{"formula": "Pb2HfTiO6", "sg": "Imm2", "xc": "DFT-PBEsol", "hole mass (harmonic mean over directions) [m_e]": 1.177, "shear modulus (Hill average) [GPa]": 48.76, "Young's modulus (Hill average) [GPa]": 128.3, "Poisson's ratio (Hill average)": 0.316, "longitudinal speed of sound in a polycrystal [km/s]": 4.557}
{"formula": "ZnInGaSeS2Te", "sg": "P1", "xc": "WC", "hole mass (harmonic mean over directions) [m_e]": 0.269, "energy of mixing from ZnInGaSe3Te and ZnInGaS3Te in the P1 structure [meV/atom]": 1.138}
{"formula": "Mg2HgCd3S3Te3", "sg": "P31m", "xc": "rMGGAC", "hole mass (harmonic mean over directions) [m_e]": 0.471}
{"formula": "MgCdSi2As4", "sg": "I-4", "xc": "DFT-r2SCAN", "hole mass (harmonic mean over directions) [m_e]": 0.247}
{"formula": "InGa3Sb4", "sg": "Pmm2", "xc": "mBJ", "hole mass (harmonic mean over directions) [m_e]": 0.095}
{"formula": "Li2RaSiS4", "sg": "I-42m", "xc": "TASK", "hole mass (harmonic mean over directions) [m_e]": 1.140}
{"formula": "GaAlNSb", "sg": "Cc", "xc": "TM", "remark": "doubtful", "hole mass (harmonic mean over directions) [m_e]": 1.541}
{"formula": "ZnP2", "sg": "I4122", "xc": "SCAN", "hole mass (harmonic mean over directions) [m_e]": 0.269, "experiment": "ZnP2 (P21/c): hole mass 4.27 m_e (along a, exciton reflectivity and transmission spectra)"}